DFT results

At the SevenNet-l3i5 (machine-learned potential) level, orthorhombic Sb3N5 [#63] shows a formation energy of 0.62 eV atom⁻¹.
At the RPBE level, SiGeO4 [P21] (remark: doubtful) shows a directionally averaged hole effective mass (harmonic mean) of 3.464 m0.
According to PET-MAD-S 1.6 (machine-learned potential), Cu7Al2Ga2 [P-6m2] (+3% uniaxial strain along [1-100], other dimensions held) has an energy relative to the unstrained structure of 7.525 meV atom⁻¹ and a longitudinal stress in uniaxial tension (+) or compression (−) of 5.920 GPa.
According to DFT-PBE, InGaAlSb3 [P3m1] has a lowest ω_opt(Γ) (< 0 if imaginary) of 38.17 cm-1.
At the LAK level, monoclinic PdNi3Ge4 [#6] shows a theoretical electronic band gap of 0.00 eV.
At the TPSS level, AlZr2N MAX phase (biaxially strained by +0.8% in the (0001) plane) shows a D(E) averaged from about 0.2 eV below to about 0.2 eV above EF of 0.379 states/eV per atom.
At the MACE-MPA-0+D3(BJ) (machine-learned potential) level, orthorhombic ordered Ta0.5Nb0.5P [#44] (+1.5% [010] uniaxial strain) shows a V/N of 15.1 Å³/atom.
In experiments on FePt (P4/mmm), the volume is 13.80 Å³/atom (diffraction). At the rSCAN level, L10 iron platinum [#123] shows a V/N of 13.9 Å³/atom.
At the DFT-PBE level, Li2NiZrO4 [C2/m] (-2.4% uniaxial strain along [010]) shows a largest Ni–ligand distance in the first coordination shell of 2.138 Å and a mean lateral strain ε_lat of 0.526 %.
At the DFT-PBEsol level, orthorhombic Nb4CN3 [#44] shows a unit-cell parameter a of 2.957 Å, a length of lattice vector b of 11.39 Å, a cell parameter along the c axis of 5.118 Å, a density of 8.203 g/cm³, an average nearest-neighbor distance of 2.219 Å and a smallest first-neighbour distance of carbon of 2.217 Å.
According to HSE06@PBE, orthorhombic SnCa2S4 [#40] has a theoretical smallest direct gap of 3.486 eV.
In experiments on Ca (Fm-3m), the bulk modulus is 18.4 GPa (fcc). According to DFT-PBEsol, fcc calcium metal has a compression modulus of 18 GPa.